Formula & Symmetry & Case & experiment & Theory & Volume per atom [A^3/atom] \\
\hline
Mg$_2$AgZn & Fm$\bar{3}$m & - & - & DFT-PBE & 18.3 \\
AgP2 & P21/c & -1% biaxial strain in the (001) plane & unstrained AgP2 (P21/c): volume = 18.76 Å³/atom (diffraction) & DFT-PBEsol & 18.1 \\